According to r²SCAN, a (100)-oriented surface of cubic In<sub>4</sub>Pt<sub>4</sub>K<sub>3</sub> (I-43m) has a surface energy of 0.61 J/m².

At the r²SCAN level, tetragonal NiTi<sub>4</sub>Sb<sub>2</sub> (I4/mcm) shows a largest atomic moment of 0.50 μB, a magnetisation of 0.00 T, a size of the spin polarisation at Fermi level of 0.00 % and a lead of parallel spins over the best other order of -12 meV per magnetic atom.

At the HSE06+D3 level, monoclinic ordered Cd<sub>0.5</sub>Zn<sub>0.5</sub>Te<sub>0.75</sub>Se<sub>0.25</sub> (C2) shows a volume of 28.9 Å³ per atom.

At the r²SCAN level, cubic Ga<sub>16</sub>Ni<sub>7</sub>Ti<sub>6</sub> (Fm-3m) shows a shear modulus of 79 GPa and a Young's modulus of 199 GPa.

At the r²SCAN level, Gd3SbO7 (Cmcm) shows a density of 7.77 g/cm³, an energy above competing phases of -62 meV/atom and a cohesive energy of 6.29 eV/atom.

At the HSE06 level, MgAs2O6 (P-31m) shows a volume of 9.9 Å³ per atom.

At the r²SCAN level, interstitial Cl in Zr8CO3 (C2/m) shows a change of the cell's net moment with one Cl atom added of 0.00 μB.

According to r²SCAN, rhombohedral terbium aluminum borate (R32) has a volume of 9.0 Å³ per atom. As measured, it has a volume of 9.06 Å³/atom (100 K, diffraction).

At the TASK level, rhombohedral LaKO<sub>2</sub> (R-3m) shows a theoretical band gap of 5.42 eV.

At the r²SCAN level, tetragonal PtTa (P4/mmm) shows a density of 19.36 g/cm³, an energy above competing phases of -16 meV/atom, a cohesive energy of 7.51 eV/atom and a states at Fermi level of 0.50 per eV per atom.

According to an estimate of Ce³⁺'s light (r2SCAN+U ΔSCF and a learned potential's force constants), monoclinic Lu<sub>2</sub>GeO<sub>5</sub> (C2/c) has an estimated Stokes shift of Ce³⁺ of 0.46 eV and an estimated width of each of Ce³⁺'s two emission bands at 300 K of 275 meV.

According to HSE06, rhombohedral Cr<sub>3</sub>InMg<sub>2</sub>S<sub>8</sub> (R-3m) has a theoretical least direct gap of 2.74 eV.

According to r²SCAN, orthorhombic AlIrZr (Amm2) has an elongation of the equilibrium shape of 1.03, a flatness of the equilibrium shape of 1.09, a mean surface energy of the equilibrium shape of 2.054 J/m², a formation energy of a 5 nm particle of -0.628 eV per atom and a sphericity of the equilibrium shape of 0.96.

At the r2SCAN+rVV10 level, orthorhombic BaTeS<sub>3</sub> (Pnma) shows a density of 4.25 g/cm³, an energy above competing phases of -33 meV/atom and a cohesive energy of 3.88 eV/atom.

At the r²SCAN level, CsCl-type PdMg shows a density of 6.93 g/cm³, an energy above competing phases of -78 meV/atom, a cohesive energy of 3.63 eV/atom and a states at Fermi level of 0.40 per eV per atom.

At the r²SCAN level, a (111)-oriented surface of cubic Ir<sub>7</sub>Lu (Fm-3m) shows an adsorption energy of H2O by r2SCAN of -1.02 eV, an adsorption energy of NH3 by r2SCAN of -1.21 eV and an adsorption energy of H2O less that of NH3 by r2SCAN of 0.188 eV.

At the r2SCANh level, Ba2ZnN2 (I4/mmm) shows a formation energy of -0.59 eV per atom.

At the r2SCAN+rVV10, for its lowest face level, monoclinic Pr<sub>4</sub>BBr<sub>5</sub> (C2/m) shows a surface energy of 0.23 J/m² and a work function of 3.10 eV.

According to r2SCAN+rVV10, orthorhombic V<sub>3</sub>CAs (Cmcm) has a magnetic moment of 0.00 μB per atom.

At the HSE06 level, BiMoO4 (Cmcm) shows a theoretical band gap of 0.00 eV.

At the r2SCAN+rVV10 level, orthorhombic Cd<sub>6</sub>Ag<sub>6</sub>Ca (Immm) shows a volume of 20.0 Å³ per atom.

At the r²SCAN level, tetragonal CoFeZr<sub>4</sub> (I422) shows a formation energy of -0.07 eV per atom.

According to HSE06, cubic ordered GaAs<sub>0.75</sub>P<sub>0.25</sub> (P-43m) has a theoretical band gap of 1.66 eV. In the lab, GaAs0.75P0.25 (alloy, F-43m) shows a band gap of 1.72 eV (film, photoluminescence).

According to HSEsol, cubic CeNaRb<sub>2</sub>F<sub>6</sub> (Fm-3m) has a volume of 18.3 Å³ per atom.

At the r2SCAN+rVV10 level, tetragonal Cu<sub>2</sub>Ti<sub>3</sub> (I4/mmm) shows a bulk modulus of 137 GPa.

At the r²SCAN level, tetragonal Hg<sub>2</sub>CuBSe<sub>4</sub> (I-4) shows a shear modulus of 25 GPa and a Young's modulus of 66 GPa.

According to HSE06+D3, tetragonal BeHg<sub>3</sub>Te<sub>4</sub> (I-42m) has a theoretical band gap of 1.02 eV.

At the r2SCAN+rVV10 level, a (210)-oriented surface of cubic AlNbRu<sub>2</sub> (Fm-3m) shows a work function of 4.05 eV.

According to r²SCAN, a (101)-oriented surface of tetragonal Pt<sub>3</sub>Ge (I4/mcm) has an adsorption energy of H by r2SCAN of -0.61 eV, an adsorption energy of S by r2SCAN of -1.584 eV and an adsorption energy of H less that of S by r2SCAN of 0.97 eV.

At the r²SCAN level, stannite-type copper magnesium tin selenide shows a magnetic moment of 0.00 μB per atom.

According to HSE06, tetragonal InCuSiS<sub>4</sub> (I-4) has a theoretical least direct gap of 2.80 eV and a theoretical band gap with spin-orbit coupling of 2.72 eV.

According to r²SCAN, rhombohedral Ga<sub>2</sub>CoFe<sub>4</sub> (R-3m) has a bulk modulus of 147 GPa.